DFT results

According to TM, wolframite-type MgWO4 [P2/c] has a theoretical VBM–CBM gap of 3.32 eV. Experimentally, it has an optical gap of 4.17 eV (at an unstated temperature, by ultraviolet–visible spectroscopy, on a sample made by solid-state reaction).
At the r²SCAN level, InAsSSe2 [P3m1] (remark: doubtful: it includes the strain energy of another functional's geometry) shows a ΔEf of -0.37 eV per atom.
According to rMS-RPBEl, orthorhombic CoPd [Pmma] (+3% (001) biaxial strain) has a theoretical VBM–CBM gap of 0.00 eV. Experimentally, unstrained Pd0.5Co0.5 (alloy) has a band gap of 0 eV (metallic, no gap).
According to PBEsol, Cd3ZnSe3Te [Pmm2] has a Debye temperature from elastic constants of 191.0 K.
According to HSE06, orthorhombic CHf4N3 [Cmmm] has a theoretical VBM–CBM gap of 0.00 eV.
According to HSE06+D3, triclinic C17H15NO4 [P1] (1.5 GPa) has a maximum first-shell O–neighbour separation r_max of 1.229 angstrom and a change in cell volume of -8.909 %.
At the PBEsol level, tetragonal Ni2PdSi2 [I4/mmm] (4 GPa) shows a reflectivity at 589 nm of 59.10 %, a refractive index at 589 nm of 2.948, an extinction coefficient at 589 nm of 3.639, a refractive index at 193 nm of 1.724 and an extinction coefficient at 193 nm of 2.097.
At the EAM (force field) level, rhombohedral Ag3Pt5 [R-3m] (remark: without LO-TO splitting) shows a highest optical phonon frequency at Γ of 229 cm-1.
According to PET-OMat-S (machine-learned potential), rhombohedral Al3Ir3Si [R-3m] (same cell size and shape as Co3Al3Si) has a shear modulus (VRH average) of 162.0 GPa, a Hill-averaged Young's modulus of 431.3 GPa, a single-crystal elastic constant C11 of 695.0 GPa, a single-crystal elastic constant C12 of 335.6 GPa, a single-crystal elastic constant C13 of 285.8 GPa and a single-crystal elastic constant C33 of 641.8 GPa.
According to GW (G0W0@r2SCAN), trigonal Cd5SSe5Zn [P3m1] has a theoretical minimum vertical band gap of 1.588 eV.
At the r²SCAN level, cubic AlAu2Zr [Fm-3m] shows an incompressibility of 150 GPa.
According to HSE03, tetragonal ordered Hf0.5Zr0.5IrCoIn [P-4m2] has a net magnetization of 0.26 Bohr magnetons per atom.
At the BEEF-vdW level, Mo5Ru3Ni2 [Cm] (at 5 GPa) shows a density of electronic states g(E) within roughly 0.2 eV on either side of the Fermi level of 0.946 states/eV per atom.
According to r²SCAN, monoclinic C8NbSi2Ti4V [Pm] has a ⟨d⟩ from the V site to its 4 NNs of 1.948 angstrom.
At the r²SCAN level, monoclinic Ir2O12Sb5 [C2/m] shows a theoretical VBM–CBM gap of 0.00 eV.
At the PBEsol level, tetragonal CoFe6Mn2Ni3 [P4mm] (remark: doubtful) shows a density of electronic states g(E) within roughly 0.4 eV on either side of the Fermi level of 1.132 states/eV per atom, a spin polarization P close to the Fermi level of -14.80 % and a largest on-site spin moment of 2.509 Bohr magnetons.
At the PBEsol level, MnFeCo3PtNi2 [P2/m] (+3.6% biaxial strain in the (001) plane) shows a mean atomic volume of 11.9 Å³ per atom.
According to TM, tetragonal As2NbPb2Ti [P4mm] has a density of electronic states g(E) within roughly 0.2 eV on either side of the Fermi level of 0.436 states/eV per atom.
At the HSE06 level, KOsAlH6 [P312] shows a cell parameter a of 4.435 angstrom, a unit-cell edge length c of 6.098 angstrom, a ρ of 4.193 g/cm3 and a mean nearest-neighbour (NN) spacing of 1.815 angstrom.
According to PBEsol, tetragonal Ir3Nb2Zn [P4/mmm] has a mean atomic volume of 14.9 Å³ per atom.
According to PBEsol, tetragonal Ge2Pt2Y [P4/nmm] has a mean atomic volume of 18.1 Å³ per atom.
According to SevenNet-0 (machine-learned potential), tetragonal Br2Cl4K2Zr [I4/m] has an incompressibility of 7 GPa.
According to TASK, orthorhombic Cr2N4TiV [Pmmm] has a reflectivity at 589 nm of 47.89 %, a refractive index at 589 nm of 2.023, an extinction coefficient at 589 nm of 2.528, a refractive index at 193 nm of 2.279 and an extinction coefficient at 193 nm of 1.640.
At the PET-OMAD-S (machine-learned potential) level, Ag2InBS4 [I-4] shows a ΔEf of -0.36 eV per atom.
According to r²SCAN, Pb5Ge6C [Pm] (on the lattice of Sn5Ge6C) has a mean nearest-neighbour (NN) spacing of 2.514 angstrom and a mean first-shell distance at the Pb site of 2.977 angstrom.
At the PBEsol level, monoclinic BeSn2Te4Zn [C2/m] (-3% (001) biaxial strain) shows a mean atomic volume of 24.6 Å³ per atom.
According to PBEsol, B1 BeO has an incompressibility of 254 GPa. Experimentally, BeO (wurtzite (B4), P63mc) has a bulk modulus of 249 GPa (300 K, ultrasonic).
According to PBEsol, Ta [Fm-3m] (remark: doubtful: the cell is unstable against strain in DFT) has a single-crystal elastic constant C11 of 105.1 GPa, a single-crystal elastic constant C12 of 246.7 GPa and a single-crystal elastic constant C44 of 51.76 GPa.
According to PBEsol, monoclinic BaMg2O7Si2 [C2/c] (-1% strain applied along the [100] axis) has a strain-induced change in total energy of 0.305 meV atom⁻¹ and a σ (uniaxial, tension positive) of -0.741 GPa.
At the PBEsol level, hexagonal SZr3 [P6_322] shows a mean atomic volume of 21.1 Å³ per atom.
According to rVV10, triclinic C24H12Cl4N4O2S8 [P-1] has a density of electronic states g(E) within roughly 0.4 eV on either side of the Fermi level of 0.081 states/eV per atom.
At the PBEsol level, orthorhombic Mo2Si4TaTi [Pmm2] (+2.4% (100) biaxial strain) (remark: doubtful) shows a strain-induced change in total energy of 13.96 meV atom⁻¹.